Calculated properties

ordered In0.5Al0.5N (space group P3m1, no. 156), +2.25% uniaxial strain along [1-100]; HSE06@PBE; calculated band gap 2.02 eV [experiment: In0.5Al0.5N (alloy, wurtzite, P63mc): optical gap 2.56 eV (film, sputtered on sapphire, degenerate n-type 10^20-10^21 cm-3, Burstein-Moss shifted)]
TiTa5C3Si3 (space group Cm, no. 8), -1.5% biaxial strain in the (001) plane; PET-OMAD-S (machine-learned potential); energy relative to the unstrained cell 6.748 meV/atom; mean in-plane stress, positive in tension -4.999 GPa
ordered AlTe0.5Se0.5 (space group R3m, no. 160); rVV10; bulk modulus 28 GPa
Ga2AlN3 (space group P63mc); r2SCAN meta-GGA; calculated smallest direct gap 2.967 eV [experiment: Ga2AlN3 (alloy, P63mc): band gap 4.09 eV (film, photoluminescence peak)]
CrRu2Sr3O9 (space group Cmcm, no. 63); PBE+U; largest spin moment on one atom 2.760 μB
InCuNiCo (space group F-43m, no. 216); revPBE (remark: doubtful); density of states within about 0.2 eV of the Fermi level 1.076 states/eV per atom
PtTaSe4 (space group P2/m, no. 10); r2SCAN+rVV10; formation energy -0.56 eV/atom
KSb2 (space group Fd-3m, no. 227); LDA+SOC (remark: doubtful); density of states within about 0.2 eV of the Fermi level 0.731 states/eV per atom
ErNi4In (space group F-43m); DFT (PBEsol); volume 13.8 Å³/atom
cubic Cs3AlF6 (space group Fm-3m), +1% uniaxial strain along [111]; r2SCAN meta-GGA (remark: without LO-TO splitting); highest zone-center phonon 564 cm-1
InAl3S6 (space group Cm); DFT-LDA; calculated smallest direct gap 1.138 eV
B2 AlNi (space group Pm-3m, no. 221), -0.8% biaxial strain in the (110) plane; EAM (force field); lowest optical phonon at the zone centre (negative if imaginary) 320.8 cm⁻¹
In4CuAg (space group I422, no. 97); revPBE; density of states within about 0.2 eV of the Fermi level 0.383 states/eV per atom
GaCuO2 (space group I4mm, no. 107), at 8 GPa; PBE+D3(BJ) (remark: doubtful: the average over energy may be far from the value at the Fermi level itself, and can even change the other way); density of states within about 0.2 eV of the Fermi level 0.298 states/eV per atom
Pd5Co4Fe3 (space group Pmmm, no. 47); MACE-MPA-0 (machine-learned potential) (remark: without LO-TO splitting); highest zone-center phonon 214 cm-1
CoPtSi2 (space group Pmc21), +1.5% biaxial strain in the (001) plane; MACE-MPA-0 (machine-learned potential); volume 13.7 Å³/atom
ZnHgCdS3 (space group Imm2, no. 44); DFT-LDA; calculated smallest direct gap 0.565 eV
Te2SeO9 (space group P-3m1, no. 164), at 4 GPa; PET-OMat-S (machine-learned potential); volume 13.1 Å³/atom
NaZnP (space group P4/nmm), +3% uniaxial strain along [001]; PBE+D3; volume 18.7 Å³/atom
SiPCl (space group P1), +1.6% uniaxial strain along [001]; GLLB-SC; calculated band gap 1.63 eV
Ba2SrTi3O9 (space group Cmmm), -1.5% biaxial strain in the (001) plane; DFT (PBEsol); energy relative to the unstrained cell 6.726 meV/atom; mean in-plane stress, positive in tension -5.878 GPa
Sn3HfO8 (space group Cmmm, no. 65); DFT (PBE); volume 12.7 Å³/atom
CuNiCo (space group P3m1, no. 156), -1% uniaxial strain along [1-100]; DFT (PBEsol); density of states within about 0.2 eV of the Fermi level 1.112 states/eV per atom; mean Fermi velocity 2.971 10⁵ m/s; spin polarisation near the Fermi level -67.96 %; largest spin moment on one atom 1.625 μB
ordered Mg0.5Cd0.5I2, two-dimensional crystal; PET-OMAD-S (machine-learned potential); lowest optical phonon at the zone centre (negative if imaginary) 44.10 cm⁻¹